First-principles data

According to r2SCAN+rVV10, Mn1 Te6 Ti2 in P-3m1 has a mean atoms-in-molecules (AIM) basin volume for Mn of 12.0 Å³, a mean atoms-in-molecules (AIM) basin volume for Ti of 11.0 Å³ and a mean atoms-in-molecules (AIM) basin volume for Te of 35.2 Å³.
At the r²SCAN level, As1 Ir1 Na1 in P4/nmm shows a λ at the reflectance dip of 690 nm and a R at the reflectance dip of 28 %.
At the r2SCAN+rVV10 level, C6H6BIO2 in P-1 shows an atomic volume of 11.6 Å³ per atom. Measurements on it find a volume of 12.37 Å³/atom (193 K, diffraction).
According to r2SCAN + spin-orbit coupling, Cd1 O6 Pb2 Te1 in C2/c has a spin-splitting energy ΔE (VB) of 0.00 meV, a spin-splitting coefficient αVB of 0.00 eV Å, a CB spin splitting of 0.00 meV and a SOC-induced spin-splitting parameter α (conduction band) of 0.00 eV Å.
At the r2SCAN+rVV10 level, Pb1 Po3 Sn2 in Immm shows a mean atoms-in-molecules (AIM) basin volume for Pb of 29.3 Å³, a mean atoms-in-molecules (AIM) basin volume for Sn of 28.1 Å³ and a mean atoms-in-molecules (AIM) basin volume for Po of 40.9 Å³.
According to r²SCAN, MnNiCu2 in P4/mmm has a ΔHf of -0.09 eV per atom.
At the r2SCAN+rVV10 level, Br2 Ca2 O2 Zn1 in I4/mmm shows a theoretical band gap of 2.39 eV.
According to r2SCAN+rVV10, Am1 Br4 Fr2 in I4/mmm has a VB effective density of states at 300 K of 2.1e+20 cm^-3 and a VB1–VB2 splitting in the spin channel of the VBM of 0.00 eV.
At the r²SCAN level, Ti2Cu2Zn in Cmmm shows a product of resistivity and electron mean free path along the least favourable axis of 24.5 ×10⁻¹⁶ Ω m².
At the r²SCAN level, C2 Ga1 Ta1 Ti2 in P63/mmc shows a 450 nm reflectance of 46 %, a 550 nm reflectance of 51 %, a 633 nm reflectance of 53 % and a 650 nm reflectance of 54 %.
According to r²SCAN, Fe3 Mn1 Zr2 in R-3m has a volume dependence of the magnetic moment, ∂ln m/∂ln V of 1.17 and a modulus of hydrostatic compression of 134 GPa.
At the r2SCAN+rVV10 level, Y5AgSe8 in F-43m shows a ΔHf of -1.91 eV per atom.